Calculated properties

Sr5Ca2 in C2/m, (001) surface, 9.1 Å film
functional: MGGAC
density of states within about 0.2 eV of the Fermi energy: 1.099 states/eV per atom

monoclinic Pd2NiTe4 in C2/m, (001) facet, d_slab = 11.6 Å
functional: DFT (r2SCAN)
density of states within about 0.2 eV of the Fermi energy: 0.634 states/eV per atom

hcp tin, (11-20) facet, d_slab = 10.1 Å
functional: DFT (r2SCAN)
remark: doubtful
density of states within about 0.2 eV of the Fermi energy: 0.544 states/eV per atom

Co2Ni, thin (001)-oriented layer, approx. thickness: 10 Å, orientation: {100} (parent cubic basis), substitution: Rh for outermost Co
functional: DFT-PBEsol
remark: doubtful
density of states within about 0.2 eV of the Fermi energy: 1.180 states/eV per atom
spin polarization P close to the Fermi level: -58.31 %

VRh5, thin (010)-oriented layer, roughly 11 Å in thickness, outermost Rh sites occupied by Ru
functional: TM
density of states within about 0.2 eV of the Fermi energy: 1.093 states/eV per atom

Sc2Pd2Sn in R-3m, (0001) surface, 9.8 Å film
functional: DFT-PBEsol
density of states within about 0.2 eV of the Fermi energy: 0.763 states/eV per atom

ScVB4, (11-20) film, about 8 Å thick, with Lu for the outermost Sc
functional: hybrid DFT (HSE06)
density of states within about 0.2 eV of the Fermi energy: 0.234 states/eV per atom

TaNbMoMn in F-43m, (110) surface, 11.0 Å film
functional: DFT (r2SCAN)
density of states within about 0.2 eV of the Fermi energy: 0.671 states/eV per atom
spin polarization P close to the Fermi level: -21.75 %
max. atomic spin moment m_s: 3.623 Bohr magnetons

tetragonal Ru2Ir3Zn in P4/mmm, (110) facet, d_slab = 3.8 Å
functional: DFT-PBEsol
density of states within about 0.2 eV of the Fermi energy: 1.751 states/eV per atom

cubic WRuGe2 in Fm-3m, (110) facet, d_slab = 4.3 Å
functional: r²SCAN+D3(BJ)-ATM
remark: doubtful
density of states within about 0.2 eV of the Fermi energy: 0.552 states/eV per atom

MgLaPd2Al in P4/nmm, (100) surface, 10.7 Å film
functional: HISS
density of states within about 0.2 eV of the Fermi energy: 0.462 states/eV per atom

tetragonal Pd3CuIn2 in P4/mmm, (101) facet, d_slab = 9.2 Å
functional: hybrid DFT (HSE06)
density of states within about 0.2 eV of the Fermi energy: 0.335 states/eV per atom

tetragonal ordered SrMg0.8Zn0.2 in P4/mmm
functional: DFT (r2SCAN)
density of states within about 0.2 eV of the Fermi energy: 0.798 states/eV per atom

monoclinic VTaC2 in C2/m, (100) facet, d_slab = 6.5 Å
functional: r²SCAN+SOC
density of states within about 0.2 eV of the Fermi energy: 0.469 states/eV per atom

tetragonal Nb5Ir4Pd in P4/mmm, (110) facet, d_slab = 8.0 Å
functional: DFT-PBEsol
density of states within about 0.2 eV of the Fermi energy: 0.935 states/eV per atom

Ba2YS3, thin (10-10)-oriented layer, around 14 Å in thickness, indices relative to the ordered structure's axes, outermost Ba exchanged for Sr
functional: HSE12s+SOC
density of states within about 0.2 eV of the Fermi energy: 0.276 states/eV per atom

tetragonal ZnAl in P4/mmm
functional: hybrid DFT (HSE06)
density of states within about 0.2 eV of the Fermi energy: 0.270 states/eV per atom
average Fermi velocity: 17.02 10⁵ m/s

tetragonal Pd5Ni in P4/mmm, (110) facet, d_slab = 3.8 Å
functional: DFT (LDA)
remark: doubtful
density of states within about 0.2 eV of the Fermi energy: 2.120 states/eV per atom
spin polarization P close to the Fermi level: -30.38 %

PdNiP, (100) film, about 14 Å thick (on the ordered crystal's own axes), with Pt for the outermost Ni
functional: optB88-vdW
density of states within about 0.2 eV of the Fermi energy: 0.418 states/eV per atom

tetragonal Nb2PdSi2 in P4/mbm, (100) facet, d_slab = 19.1 Å
functional: DFT-PBEsol
density of states within about 0.2 eV of the Fermi energy: 0.703 states/eV per atom

UPdIn in P-62m
functional: DFT (LDA)
density of states within about 0.2 eV of the Fermi energy: 2.411 states/eV per atom
spin polarization P close to the Fermi level: 77.72 %
max. atomic spin moment m_s: 1.933 Bohr magnetons
lab value: ordered moment 1.5 μB (for U)

tetragonal BaGa in I4/mmm, (100) facet, d_slab = 11.0 Å
functional: DFT (r2SCAN)
remark: doubtful
density of states within about 0.2 eV of the Fermi energy: 0.927 states/eV per atom

Ba3Zn2Ge4, thin (110)-oriented layer, thickness: approx. 8 Å, indexing: ordered cell
functional: AM05
density of states within about 0.2 eV of the Fermi energy: 0.550 states/eV per atom

body-centered cubic sodium
functional: mBEEF
density of states within about 0.2 eV of the Fermi energy: 0.459 states/eV per atom
average Fermi velocity: 10.88 10⁵ m/s

hexagonal MgLaRu in P-62m, (10-10) facet, d_slab = 6.3 Å
functional: DFT-PBEsol
density of states within about 0.2 eV of the Fermi energy: 0.634 states/eV per atom

tetragonal Li2CuSn2 in I41/amd, (101) facet, d_slab = 8.6 Å
functional: hybrid DFT (HSE06)
density of states within about 0.2 eV of the Fermi energy: 0.267 states/eV per atom

NbV4Mn5 in P4/mmm, (110) surface, 6.1 Å film
functional: DFT-PBEsol
remark: doubtful
density of states within about 0.2 eV of the Fermi energy: 1.014 states/eV per atom
spin polarization P close to the Fermi level: -25.17 %
max. atomic spin moment m_s: 1.606 Bohr magnetons

rhombohedral BaLaTe2 in R-3m, (11-20) facet, d_slab = 11.6 Å
functional: hybrid DFT (HSE06)
remark: doubtful
density of states within about 0.2 eV of the Fermi energy: 0.445 states/eV per atom

hexagonal Nb4SnC2P in P-6m2, (11-20) facet, d_slab = 8.1 Å
functional: DFT-PBEsol
density of states within about 0.2 eV of the Fermi energy: 0.718 states/eV per atom

hexagonal ZrPdSn in P63/mmc, (10-10) facet, d_slab = 12.1 Å
functional: hybrid DFT (HSE06)
density of states within about 0.2 eV of the Fermi energy: 0.578 states/eV per atom

monoclinic Ir2Co2NiAl5 in P2/m, (110) facet, d_slab = 5.3 Å
functional: BEEF-vdW
density of states within about 0.2 eV of the Fermi energy: 0.625 states/eV per atom

BaMgAuZn in R3m, (11-20) surface, 4.7 Å film
functional: DFT-PBEsol
density of states within about 0.2 eV of the Fermi energy: 0.579 states/eV per atom